Calculated properties

Task: estimate the r2SCAN+D3(BJ) result for La2Sc4Sb2S (Cm).
Answer: volume 25.8 Å³/atom

Task: estimate the rVV10 result for C8H4N2 (P21/c).
Answer: theoretical smallest direct gap 3.114 eV

Task: estimate the DFT (PBEsol) result for cesium potassium sodium arsenide (CsKNaAs) (P-3m1) (constrained to the CsKNaP lattice).
Answer: shear modulus (Hill average) 9.75 GPa, Young's modulus (Hill average) 24.21 GPa, elastic constant C11 39.04 GPa, elastic constant C12 13.53 GPa and elastic constant C13 10.72 GPa

Task: estimate the hybrid DFT (HSE06) result for sodium tantalum fluoride (NaTaF3) (Imma) (constrained to the NaVF3 lattice) (remark: doubtful: a missing or small moment may come from starting with too little spin, or none).
Answer: theoretical band gap 0.00 eV

Task: estimate the DFT (r2SCAN) result for the Sc-Pt-Ag-Al compound Sc2PtAgAl4 (Amm2).
Answer: formation energy -0.72 eV/atom

In the lab, unstrained Ba2SiO4 (Pnma) shows a volume of 15.84 Å³/atom (diffraction).
Q: What does hybrid DFT (HSE06) give for dibarium silicate (Ba2SiO4) (P21/m) ((100) in-plane biaxial strain of -2.4%)?
A: The volume is 17.6 Å³/atom.

Task: estimate the DFT-LDA result for rock-salt yttrium(III) phosphide (Fm-3m).
Answer: density of states within about 0.2 eV of the Fermi level 0.120 states/eV per atom, shear modulus (Hill average) 65.34 GPa, Young's modulus (Hill average) 160.4 GPa, elastic constant C11 238.6 GPa, elastic constant C12 27.72 GPa and elastic constant C44 46.95 GPa

Q: What does DFT (PBEsol) give for MgB2S4 (I4/m)?
A: The elastic Debye temperature is 426.7 K.

Q: What does DFT (r2SCAN) give for strontium calcium indium nitride (SrCaInN) (Cmcm)?
A: The density of states within about 0.2 eV of the Fermi level is 0.284 states/eV per atom.

Task: estimate the GFN1-xTB (tight binding) result for Ga2Al3P5 (R3m).
Answer: volume 21.8 Å³/atom

Q: What does DFT-LDA give for CAl4Br6O (R3m) (constrained to the CAl4Cl6O lattice) (remark: doubtful: this method may have relaxed the cell to another structure than the given one)?
A: The mean electron effective mass is 0.53 m_e.

Q: What does DFT (r2SCAN) give for the Hf-Ni-Rh compound Hf2NiRh (P4/mmm)?
A: The volume is 16.4 Å³/atom.